Simulation summary

Q: What does DFT (r2SCAN) give for ordered Ta₀.₂₅Nb₀.₇₅W (No. 65)?
A: The mass per unit volume is 14.72 g/cm³, the ⟨d_NN⟩ is 2.751 Å, the lattice parameter a is 3.218 Å, the lattice constant b is 4.571 Å, the c is 18.32 Å and the mean distance between the niobium site and the 8 closest atoms is 2.813 Å.

Q: What does rVV10 give for ScB₂N₃ (No. 155)?
A: The average volume per atom is 11.7 Å^3/atom.

Q: What does DFT (PBEsol) give for TaNbSb2O10 (Pm)?
A: The mass per unit volume is 5.860 g/cm³, the ⟨d_NN⟩ is 1.930 Å, the lattice parameter a is 6.751 Å, the lattice constant b is 3.824 Å, the c is 7.752 Å and the angle between the a and c axes of the conventional cell is 106.4 deg.

Task: estimate the vdW-DF-cx result for hexagonal graphite (C) (+3.38% shear strain between [1-100] and [11-20]).
Answer: energy difference ΔE with respect to the unstrained lattice 13.08 meV/atom and τ_shear 14.59 GPa

Q: What does MACE-MPA-0 (machine-learned potential) give for cubic Laves phase TaCo₂?
A: The average volume per atom is 12.7 Å^3/atom.
Measurements on it find a volume of 12.59 Å³/atom (diffraction).

Task: estimate the PW91 result for SiPdGe (No. 129).
Answer: calculated band-gap energy 0.00 eV

Task: estimate the DFT (PBEsol) result for ordered Si₀.₅Sn₀.₅ (No. 186).
Answer: Hill shear modulus 38.42 GPa, Young's modulus E in the Hill approximation 95.45 GPa, elastic stiffness coefficient c11 119.2 GPa, elastic stiffness coefficient c12 38.16 GPa, elastic stiffness coefficient c13 26.09 GPa and elastic stiffness coefficient c33 136.3 GPa

Q: What does DFT (PBEsol) give for VTaO2Se2 (Cmmm)?
A: The maximum local spin moment is 1.381 Bohr magnetons.

Q: What does DFT (LDA) give for YAlN2 (P-6m2)?
A: The lowest optical phonon frequency at Γ (imaginary shown as negative) is -352.6 cm-1.

Q: What does HSE06@PBE give for CdZn3S3Te (P3m1)?
A: The calculated band-gap energy is 1.03 eV.

Task: estimate the DFT (LDA) result for GaB₅N₆ (No. 189) (-2.4% biaxial strain in the (11-20) plane).
Answer: calculated band-gap energy 3.73 eV

Q: What does DFT (PBE) give for TiCo2Al (P4/mmm) (-1% biaxial strain in the (001) plane)?
A: The density of states within about 0.2 eV of the Fermi energy is 0.573 states/eV per atom, the mean Fermi speed is 2.869 10⁵ m/s, the spin polarization ratio near the Fermi energy is 40.25 %, the maximum local spin moment is 0.624 Bohr magnetons, the energy difference ΔE with respect to the unstrained lattice is 2.382 meV/atom and the mean biaxial stress (tension positive) is -2.996 GPa.
In the lab, unstrained TiCo2Al (Fm-3m) shows an ordered moment of 0.35 μB (for Co).